Calculated properties

Pt2Sn3 intermetallic in P2_1/m, monoclinic / MACE-MPA-0 (machine-learned potential) / average volume per atom: 23.3 Å^3/atom; vs expt.: Pt2Sn3 (P63/mmc): volume 21.08 Å³/atom (diffraction)